Calculations on Mo2NiCuAl6 in Amm2 with PET-OMat-S (machine-learned potential) yield an average volume per atom of 14 Å3/atom.

With GAM, we obtain for Cu6InSn in P-6m2 an average volume per atom of 15 Å3/atom.

With SG4, we obtain for In3Al2P2N2As in Pm an average volume per atom of 19 Å3/atom.

Calculations on copper zinc silicon selenide in Pmn21 with PBEsol yield an average volume per atom of 21 Å3/atom.

With HISS, we obtain for Ti4CoNiAl5 in Pm an average volume per atom of 15 Å3/atom.

With vdW-DF-cx, we obtain for nickel in Fm-3m an average volume per atom of 11 Å3/atom. As measured, it has a volume of 10.94 Å³/atom (293 K, diffraction).

Calculations on Hf2TaMn3 in R-3m with MACE-MPA-0 (machine-learned potential) yield an average volume per atom of 16 Å3/atom.

With PBEsol, we obtain for triiron nitride in P-6m2 an average volume per atom of 9 Å3/atom. In experiments on Fe3N (P6322), the volume is 10.58 Å³/atom (diffraction).

With PET-MAD-S 1.6 (machine-learned potential), we obtain for Pt10CdIn in Cmmm (biaxially strained by +0.8% in the (001) plane) an average volume per atom of 16 Å3/atom.

With PET-OMat-S (machine-learned potential), we obtain for antifluorite potassium chlorostannate an average volume per atom of 30 Å3/atom. Experimentally, it has a volume of 27.45 Å³/atom (diffraction).

With r2SCAN, we obtain for lutetium orthoniobate in I41/amd an average volume per atom of 14 Å3/atom.

Calculations on Ta2Mo3 in I4/mmm with HSEsol yield an average volume per atom of 16 Å3/atom.

Calculations on Ce2NOCl in P3m1 (P3m1-type order, 100% pairs of dissimilar atoms) with PET-OMat-S (machine-learned potential) yield an average volume per atom of 20 Å3/atom.

With PET-OMAD-S+D3(BJ) (machine-learned potential), we obtain for hafnium molybdate in P-3m1 an average volume per atom of 16 Å3/atom.

With PET-OMAD-S (machine-learned potential), we obtain for AgSn2InTe4 in P2/m an average volume per atom of 28 Å3/atom.

Calculations on Ti7Nb6 in R-3m with PBEsol yield an average volume per atom of 18 Å3/atom.

Calculations on InSbTe2 in C2/m (external pressure of 4 GPa) with PBEsol yield an average volume per atom of 28 Å3/atom.

Calculations on CaRuC in P4/nmm with r2SCAN yield an average volume per atom of 19 Å3/atom.

Calculations on Pd4Au5 in C2/m with r2SCAN (remark: doubtful: two programs disagree under PBEsol) yield an average volume per atom of 16 Å3/atom.

Calculations on K3AuSn4 in Pmmn with PET-OMat-S (machine-learned potential) yield an average volume per atom of 38 Å3/atom.

Calculations on sodium indate in R-3m (uniaxial strain ε = -2.4% along [1-100]) with r2SCAN yield an average volume per atom of 12 Å3/atom.

Calculations on HfZrB in P2/m with r2SCAN yield an average volume per atom of 17 Å3/atom.

With PET-OMat-S (machine-learned potential), we obtain for Sc2CuS in Cmcm an average volume per atom of 18 Å3/atom.

With rVV10, we obtain for C14H16Cl2N2O6 in P-1 (external pressure of 1 GPa) an average volume per atom of 9 Å3/atom. Measurements on C14H16Cl2N2O6 (P-1) at ambient pressure find a volume of 9.91 Å³/atom (180 K, diffraction).